SevenNet-l3i5+D3(BJ) (machine-learned potential) gives HfO$_{4}$Si (P2) a mean atomic volume of 15.3 Å³ per atom. In the lab, HfO4Si (I41/amd) shows a volume of 10.73 Å³/atom (diffraction).

GW (G₀W₀@PBE) gives Ga1 Na1 Te2 (I4/mcm, #140) (remark: doubtful) a theoretical bandgap energy of 0.73 eV.

PET-OMat-S (machine-learned potential) predicts that cubic antiperovskite AsBa$_{3}$N (+1% uniaxial strain along [111]) has a strain energy per atom of 0.606 meV per atom and a uniaxial stress (tension positive) of 0.583 GPa.

PBE gives SiTi (Cmmm) (+4.5% biaxial strain in the (001) plane) (remark: without LO-TO splitting) an ω$_{max}$(Γ) of 338 cm⁻¹.

r²SCAN predicts that Al$_{8}$Cu$_{2}$PtRu (C222) (-2.25% biaxial strain in the (001) plane, other dimensions held) has a theoretical bandgap energy of 0.00 eV.

r²SCAN gives cooperite (PtS) a theoretical minimum direct energy gap of 0.699 eV. Measurements on it find a band gap of 0.64 eV (thermal gap).

r²SCAN predicts that La3NbO7 (Cmcm) (+2.4% uniaxial strain along [100]) has a maximum distance from O to its first-shell neighbors of 2.446 angstrom and an average strain perpendicular to the loading direction of -0.941 %.

PBE+D3(BJ) predicts that ordered WSe$_{0.25}$Te$_{1.75}$ (Pm) (+1.12% shear strain between [001] and [010]) has a density of states within about 0.4 eV of the Fermi energy of 0.285 states/eV per atom, a strain energy per atom of 0.344 meV per atom and a shearing stress of 0.411 GPa.

GFN1-xTB (tight binding) predicts that CGe$_{3}$Si$_{3}$Sn (Cm) has a density of states within about 0.2 eV of the Fermi energy of 0.123 states/eV per atom.

r²SCAN gives Nb$_{2}$O$_{8}$ScV (C222) a total magnetic moment per atom of 0.16 μB per atom.

LDA gives HgMg$_{2}$O$_{4}$Zn (P4/mmm) a mean atomic volume of 11.0 Å³ per atom.

MACE-MPA-0 (machine-learned potential) predicts that rhombohedral Br$_{3}$CsGe (R3m) has an elastic stiffness coefficient c$_{44}$ of 7.11 GPa, a Poisson's ratio (Voigt–Reuss–Hill average) of 0.225, a longitudinal wave velocity of the polycrystalline aggregate of 2.132 km/s, a polycrystalline transverse sound velocity of 1.270 km/s and a Debye characteristic temperature from elastic data of 123.5 K.

r²SCAN predicts that Ta3NbO10 (Pm) (+3.6% biaxial strain in the (001) plane) has a conduction-band effective mass of 1.28 m₀.

LDA gives MoS$_{2}$Se$_{2}$W (P$\bar{3}$m1) a theoretical minimum direct energy gap of 1.267 eV. In experiments on MoS2Se2W (alloy, P63/mmc), the optical gap is 1.74 eV (nanostructure, UV-Vis absorbance).

PBEsol predicts that AgAlCoPt (F$\bar{4}$3m) has a ⟨v$_{F}$⟩ of 3.228 10⁵ m/s and a DOS spin polarization near E$_{F}$ of -45.10 %.

LDA predicts that ordered SnS$_{0.5}$Se$_{0.5}$ (Pmc2$_{1}$) has a relative energy E$_{rel}$ (reference: Pmn21 ordering) of 1.740 meV per atom.